First-principles data

Ru, +2% strain applied along the [1-100] axis
functional: GFN1-xTB (tight binding)
softest optical mode frequency at q = 0 (negative if unstable): 152.0 cm^-1

Cd2AlBiO6 [R3]
functional: PBE0+SOC
calculated bandgap energy: 2.79 eV

trigonal Mg3Hg2ZnS6 [P3m1]
functional: PET-OMAD-S (machine-learned potential)
elastic tensor component C44: 14.47 GPa
Voigt-Reuss-Hill Poisson ratio ν_VRH: 0.374
longitudinal acoustic velocity (polycrystalline average): 4.277 km s⁻¹
polycrystalline transverse sound velocity: 1.920 km s⁻¹
Debye temperature (elastic): 227.1 K

tetragonal Mg2AgInS4 [I-42m]
functional: PBEsol
conduction-band effective mass: 0.20 m₀

MnCoP4 [P2/m]
functional: HSE06
density of states within about 0.2 eV of the Fermi energy: 0.079 states/eV per atom
spin polarization P close to the Fermi level: -40.91 %
maximum local spin moment: 0.841 μB

rhombohedral MgHfO3 [R3c]
functional: LDA
calculated lowest direct bandgap: 5.345 eV

In2Al3As2Sb3 [R3m]
functional: PBEsol
remark: without LO-TO splitting
ω_max(Γ): 353 cm^-1

NbTe2Br2 [P-1], +3% biaxial strain in the (001) plane
functional: r²SCAN+D3(BJ)
largest Br–ligand distance in the first coordination shell: 2.873 Å
lattice strain perpendicular to the (001) planes: -2.010 %

rhombohedral ordered AlP0.4As0.4Sb0.2 [R3m]
functional: PBEsol
remark: doubtful: the gap is so narrow that the bands may be inverted
conduction-band effective mass: 0.32 m₀

hexagonal CuAlS2 [P6_3/mmc]
functional: HSE06
calculated bandgap energy: 2.44 eV
measured: CuAlS2 (chalcopyrite, I-42d): band gap = 3.5 eV (298 K)

orthorhombic SnGeSi4 [Imm2]
functional: PET-OMAD-S (machine-learned potential)
isotropic shear modulus μ (Hill approximation): 38.26 GPa
E_Hill: 97.66 GPa
Voigt-Reuss-Hill Poisson ratio ν_VRH: 0.276
theoretical Vickers hardness (Hv, empirical model): 5.777 GPa
longitudinal acoustic velocity (polycrystalline average): 5.762 km s⁻¹
polycrystalline transverse sound velocity: 3.203 km s⁻¹

T′-La2CuO4 [I4/mmm], (110) biaxial strain, ε∥ = +3%, ε⊥ = 0
functional: HISS
remark: without LO-TO splitting
ω_max(Γ): 496 cm^-1
measured: unstrained La2CuO4 (Cmce): highest zone-centre phonon = 684 cm⁻¹ (10 K, infrared reflectance with Kramers-Kronig analysis)